Computed values

compound & space group & theory & V/N [Å³ per atom] & measured \\
\hline
cobalt aluminum telluride Co$_{5}$Al$_{2}$Te$_{3}$ & P$\bar{3}$m1, No. 164 & r2SCAN+rVV10 & 17 & - \\
ruthenium phosphide Ru$_{3}$P$_{4}$ & Pbam, No. 55 & r2SCAN+rVV10 & 15 & - \\
NbVS3 & P-6m2 & r2SCAN+rVV10 & 17 & - \\
Co$_{3}$Cu$_{5}$ intermetallic & Pmmm, No. 47 & DFT (r2SCAN) & 11 & - \\
europium hafnium antimonide Eu$_{3}$Hf$_{3}$Sb$_{4}$ & R$\bar{3}$m, No. 166 & DFT (r2SCAN) & 30 & - \\
yttrium silicide YSi$_{5}$ & P$\bar{1}$, No. 2 & DFT (r2SCAN) & 21 & - \\
In2CrTe6 & P1 & r2SCAN+rVV10 & 33 & - \\
Ba$_{3}$O$_{4}$ & C2/m, No. 12 & DFT (r2SCAN) & 19 & - \\
Ti3SiO & Cmcm & DFT (r2SCAN) & 13 & - \\
hafnium iron cobalt hydride HfFeCoH$_{3}$ & C2, No. 5 & DFT (PBEsol) & 8 & - \\
Ti$_{2}$SeS$_{2}$ & C2/c, No. 15 & r2SCAN+rVV10 & 18 & - \\
orthoferrite FeTmO$_{3}$ & - & r2SCAN+U & 11 & volume = 11.10 Å³/atom (diffraction) \\